Computed values

Crystal, Symmetry, Functional, Result, measured
Cs2Au2PaTe4, "C2/m, No. 12", r2SCAN+rVV10, mean atomic volume 37 Å³/atom, -
Ti6MnBi2, "P-62m, No. 189", r2SCAN, mean atomic volume 19 Å³/atom, -
RbGdMnS3, Cmcm, r2SCAN+rVV10, total magnetic moment per atom 0.0 Bohr magnetons per atom, -
ZrPd6Pt, "P4/mmm, No. 123", r2SCAN, Vzz at the Zr nucleus -3.31 ×10²¹ V/m²; quadrupole asymmetry parameter for zirconium 0.00; magnitude of the Zr quadrupole coupling constant 14.1 MHz; highest zero-field quadrupole resonance frequency of the Zr nuclei 4.23 MHz, -
TiMnRuGa, "F-43m, No. 216", r2SCAN, average volume of titanium atoms by Bader partitioning 9.8 Å3; average volume of manganese atoms by Bader partitioning 12.9 Å3; average volume of ruthenium atoms by Bader partitioning 19.5 Å3; average volume of gallium atoms by Bader partitioning 13.8 Å3, -
Sr4BiPI2, P2/m, r2SCAN+rVV10, mean atomic volume 37 Å³/atom, -
La4Cu2Au5, "P2/m, No. 10", r2SCAN, average net Bader charge per La atom 1.59 e; average net Bader charge per Cu atom -0.49 e; average net Bader charge per Au atom -1.07 e, -
CaNiRh2Ga4, "R-3m, No. 166", r2SCAN, "lightness (L*) 78; CIELAB a* (+ red, − green) 5; b* (CIELAB color) 10; CIE 1976 a,b chroma 11", -
La3O2Se2, "C2/m, No. 12", r2SCAN, mean atomic volume 23 Å³/atom, -
Mg2Cu2Ga, "Immm, No. 71", r2SCAN, average net Bader charge per Mg atom 1.55 e; average net Bader charge per Cu atom -1.21 e; average net Bader charge per Ga atom -0.68 e, -
Rb2AgCl7, "C2/m, No. 12", r2SCAN+rVV10, hole effective mass at 20° from [101] 1.1 mₑ; hole effective mass along [10−1] 2.8 mₑ; hole mass along the b-axis 5.1 mₑ, -
RbNb3O8, Pmmn, r2SCAN shifted to the HSE06 gap, index of refraction along a at a wavelength of 589 nm 1.97; b-axis refractive index at 589 nm 2.07; RI at 589 nm (along c) 1.99, -
La6As3P2Te, "C2/m, No. 12", r2SCAN+rVV10, intensity reflection coefficient at 450 nm 32 %; intensity reflection coefficient at 550 nm 31 %; intensity reflection coefficient at 633 nm 33 %; intensity reflection coefficient at 650 nm 33 %, -
MnFe3Pt12, "P4/mmm, No. 123", r2SCAN, formation enthalpy -0.4 eV/atom, -
NiMnV4O12, "C2, No. 5", r2SCAN+U, C46 -4.4 GPa, -
CuScSe2, P2/m, r2SCAN shifted to the HSE06 gap, static refractive index n(0) 3.09; high-frequency dielectric constant 9.52; n(589 nm) 4.07; birefringence in the long-wavelength limit 0.052; optical birefringence at 589 nm 0.287; direct absorption edge (α = 1 μm⁻¹) 1.85 eV, -
BaLa5Se6, "C2/m, No. 12", r2SCAN+rVV10, plasma frequency ωp 4.27 eV; r.m.s. Fermi speed 6.17 ×10⁵ m/s; figure of merit ρ0λ 17.3 ×10⁻¹⁶ Ω m²; smallest principal plasma frequency 4.09 eV; highest plasma frequency ωp in any direction 4.50 eV; product of bulk resistivity and mean free path (ρ0λ) along the optimal axis 15.8 ×10⁻¹⁶ Ω m², -
Y3CuS2, "Immm, No. 71", r2SCAN, "relative change in magnetic moment per unit volumetric strain, (dM/M)/(dV/V) 3.47; bulk modulus (K) 82.5 GPa", -
Cs2Hg2UBr6, "C2/m, No. 12", r2SCAN+rVV10, saturation magnetic polarisation Js 0.055 T, -
La2RhCu, Amm2, r2SCAN, B0 67 GPa, -
Zr4VN4, "I4/m, No. 87", r2SCAN, Vzz at the Zr nucleus -2.79 ×10²¹ V/m²; quadrupole asymmetry parameter for zirconium 0.11; magnitude of the Zr quadrupole coupling constant 11.9 MHz; highest zero-field quadrupole resonance frequency of the Zr nuclei 3.55 MHz; Vzz at the V nucleus -2.50 ×10²¹ V/m²; quadrupole asymmetry parameter for vanadium 0.00, -
Ba3Pd3Zn2, "Cmcm, No. 63", r2SCAN, absorptive part of the interband relative permittivity at 0.5 eV 69; absorptive part of the interband relative permittivity at 0.75 eV 37; absorptive part of the interband relative permittivity at 1 eV 28; absorptive part of the interband relative permittivity at 1.25 eV 24; absorptive part of the interband relative permittivity at 1.5 eV 18; absorptive part of the interband relative permittivity at 2 eV 13, -
Cs3LiPa3Se8, R-3m, r2SCAN+rVV10, energy above the convex hull 70 meV atom⁻¹; energy of cohesion 4.67 eV/atom; ρ 5.55 g/cm^3; formation energy with SOC -1.589 eV/atom, -
TlIn2UCl8, "P2/m, No. 10", r2SCAN+rVV10, in-plane electron mass 6.1 mₑ; electron DOS mass mde 4.6 mₑ; CB effective density of states at 300 K 2.5e+20 cm^-3; splitting between the lowest CB and the next like-spin CB 0.01 eV; separation between the spin-up and spin-down conduction band minima 0.46 eV; mh* 6.0 mₑ, -
Ca4PBr5, "C2/m, No. 12", r2SCAN+rVV10 shifted to the HSE06 gap, principal refractive index at 589 nm (axis nearly normal to the ab plane) 2.02; refractive index for 589 nm light polarised at an angle of 3° to the a-axis 2.05; b-axis refractive index at 589 nm 2.08, -
K2TlNpCl6, "P21/c, No. 14", r2SCAN+rVV10, mean atomic volume 31 Å³/atom, -
Li3TaS4, P-43m, r2SCAN+rVV10, computed band-gap energy 3.5 eV, -
vacancy-ordered double perovskite Cs2SnCl6, -, r2SCAN+rVV10, mean atomic volume 30 Å³/atom, volume 30.77 Å³/atom (diffraction)
CrFeRu2, "P4/mmm, No. 123", r2SCAN, "lightness (L*) 84; CIELAB a* (+ red, − green) 1; b* (CIELAB color) -2; CIE 1976 a,b chroma 2", -
Hf5MoZn4, "P4/mmm, No. 123", r2SCAN, C11 189 GPa; C12 108 GPa; C13 100 GPa; C33 172 GPa; C44 77.7 GPa; C66 82.7 GPa, -
LaRhPtGa2, P4/nmm, r2SCAN, modulus of rigidity (G) 35.7 GPa; Young's modulus (Y) 98.1 GPa; Poisson's ratio (μ) 0.37; ρ 10 g/cm^3; bulk modulus (K) 129 GPa; A^U 0.02, -
LaCu2GeN, "Cmcm, No. 63", r2SCAN, intensity reflection coefficient at 450 nm 37 %; intensity reflection coefficient at 550 nm 30 %; intensity reflection coefficient at 633 nm 44 %; intensity reflection coefficient at 650 nm 45 %, -